DFT results

## Al₃PtTiW (Amm2), -2% [010] uniaxial strain
DFT (PBEsol) results
average DOS within approximately ±0.2 eV of the Fermi level: 0.303 states/eV per atom
strain energy: 2.528 meV per atom
stress along the uniaxial loading direction (positive for tension): -2.819 GPa

## GaRh₇ (Fm3̄m), +0.8% [001] uniaxial strain
r2SCAN meta-GGA results
average DOS within approximately ±0.2 eV of the Fermi level: 1.007 states/eV per atom
strain energy: 0.725 meV per atom
stress along the uniaxial loading direction (positive for tension): 2.063 GPa

## YInSc2Te2 (P4mm), +1.6% biaxial strain in the (001) plane
HSE06 hybrid DFT results
average DOS within approximately ±0.2 eV of the Fermi level: 0.542 states/eV per atom

## MoV2C2 (R-3m)
r2SCAN meta-GGA results
average DOS within approximately ±0.2 eV of the Fermi level: 0.719 states/eV per atom

## Ag₅Bi₂Cs (P3m1)
DFT (PBEsol) results
average DOS within approximately ±0.2 eV of the Fermi level: 0.370 states/eV per atom

## AuCMo₂ (P6₃/mmc)
DFT-LDA results
average DOS within approximately ±0.2 eV of the Fermi level: 0.603 states/eV per atom

## Hf₂PtV₃ (R3̄m), +1.5% axial strain along [0001] at fixed cross-section
r2SCAN+D3(BJ) results
average DOS within approximately ±0.2 eV of the Fermi level: 0.755 states/eV per atom
strain energy: 3.675 meV per atom
stress along the uniaxial loading direction (positive for tension): 4.926 GPa

## GeNi₂Si₅Sr₂ (Amm2)
r2SCAN meta-GGA results
average DOS within approximately ±0.2 eV of the Fermi level: 0.296 states/eV per atom

## Lu₃OZr (Pm3̄m)
HSE06 hybrid DFT results
average DOS within approximately ±0.2 eV of the Fermi level: 1.026 states/eV per atom

## Ba2Sb (I4/mmm), -1.5% uniaxial strain along [110], other dimensions held
r2SCAN meta-GGA results
remark: doubtful
average DOS within approximately ±0.2 eV of the Fermi level: 0.465 states/eV per atom

## Ge₃Sn (R3m), under biaxial strain of +1% in the (0001) plane, other dimensions fixed
r2SCAN meta-GGA results
average DOS within approximately ±0.2 eV of the Fermi level: 0.045 states/eV per atom
strain energy: 2.372 meV per atom
average of the two in-plane principal stresses (tension taken as positive): 1.441 GPa

## BaIr₂P₂ (I4/mmm), in the BaIr₂As₂ lattice
WC results
average DOS within approximately ±0.2 eV of the Fermi level: 0.580 states/eV per atom

## SSnTe (C2/m), biaxially strained by -0.8% in the (100) plane
SCAN+rVV10 results
average DOS within approximately ±0.2 eV of the Fermi level: 0.179 states/eV per atom

## RuTaTi₂ (P4/mmm)
r2SCAN+rVV10 results
average DOS within approximately ±0.2 eV of the Fermi level: 0.860 states/eV per atom
average vF: 3.915 10⁵ m/s

## Cu3Au-type Pt₃Sn
WC results
average DOS within approximately ±0.2 eV of the Fermi level: 0.313 states/eV per atom
average vF: 3.053 10⁵ m/s

## Al₂CaZn₂ (P4/mmm)
HSE06 hybrid DFT results
average DOS within approximately ±0.2 eV of the Fermi level: 0.253 states/eV per atom
G_VRH: 49.06 GPa
modulus of elasticity (Hill average): 116.8 GPa
c11: 140.2 GPa
c12: 10.85 GPa
c13: 38.95 GPa

## GePdSiV (Pmn2₁), in the HfPdGeSi lattice
DFT (PBEsol) results
average DOS within approximately ±0.2 eV of the Fermi level: 1.062 states/eV per atom
DOS spin polarization near EF: 49.29 %
maximum local spin moment: 0.927 μ_B

## Cd₂Fe₃Si (R3̄m), biaxially strained by +1.6% in the (0001) plane
r2SCAN meta-GGA results
average DOS within approximately ±0.2 eV of the Fermi level: 0.484 states/eV per atom
DOS spin polarization near EF: -39.58 %
maximum local spin moment: 2.688 μ_B
average of the two in-plane principal stresses (tension taken as positive): 3.308 GPa

## Ni₂PdS₄ (Cmmm)
DFT (PBEsol) results
average DOS within approximately ±0.2 eV of the Fermi level: 0.559 states/eV per atom

## Al₃AuCaGe₂La₂ (Amm2)
r2SCAN meta-GGA results
average DOS within approximately ±0.2 eV of the Fermi level: 0.419 states/eV per atom

## Cu₅Rh (R32)
HSE06 hybrid DFT results
average DOS within approximately ±0.2 eV of the Fermi level: 0.296 states/eV per atom

## CoErZn (Imma)
DFT (PBEsol) results
average DOS within approximately ±0.2 eV of the Fermi level: 2.686 states/eV per atom
DOS spin polarization near EF: -79.89 %
maximum local spin moment: 2.493 μ_B

## V2Mo (P-3m1)
HSE06 hybrid DFT results
average DOS within approximately ±0.2 eV of the Fermi level: 0.789 states/eV per atom
average vF: 4.268 10⁵ m/s

## Fe₅Ni (P4/mmm), +1.5% [001] uniaxial strain
rev-vdW-DF2 results
remark: not the ground state
average DOS within approximately ±0.2 eV of the Fermi level: 0.875 states/eV per atom
DOS spin polarization near EF: -23.13 %
maximum local spin moment: 2.429 μ_B

## AgGaO₄Zn₂ (I4̄2m)
vdW-DF-cx results
average DOS within approximately ±0.2 eV of the Fermi level: 0.168 states/eV per atom

## iron monoboride (Cmcm)
rVV10+SOC results
average DOS within approximately ±0.2 eV of the Fermi level: 0.755 states/eV per atom
maximum local spin moment: 1.494 μ_B
magnitude of the largest atomic orbital magnetic moment: 0.026 μ_B
experimental value: FeB (Pnma): ordered moment = 1.1 μB (for Fe, 4 K, magnetisation)

## Ag₃AsSe₄ (P4̄3m)
r2SCAN meta-GGA results
remark: doubtful
average DOS within approximately ±0.2 eV of the Fermi level: 0.353 states/eV per atom

## EuGe2-type barium disilicide, biaxially strained by -1.5% in the (0001) plane
WC results
average DOS within approximately ±0.2 eV of the Fermi level: 0.317 states/eV per atom
average vF: 5.699 10⁵ m/s

## Cu₃Si₂Sr (P6/mmm)
WC results
average DOS within approximately ±0.2 eV of the Fermi level: 0.379 states/eV per atom

## Fe₂NiPt₅ (I4/mmm), biaxially strained by -2.4% in the (001) plane
r2SCAN+rVV10 results
average DOS within approximately ±0.2 eV of the Fermi level: 0.665 states/eV per atom
DOS spin polarization near EF: -39.68 %
maximum local spin moment: 3.490 μ_B
strain energy: 17.73 meV per atom
average of the two in-plane principal stresses (tension taken as positive): -8.846 GPa

## NbAuPd (Cmme)
HISS results
average DOS within approximately ±0.2 eV of the Fermi level: 0.413 states/eV per atom

## D019 Ir₃W
DFT (PBEsol) results
remark: doubtful
average DOS within approximately ±0.2 eV of the Fermi level: 0.601 states/eV per atom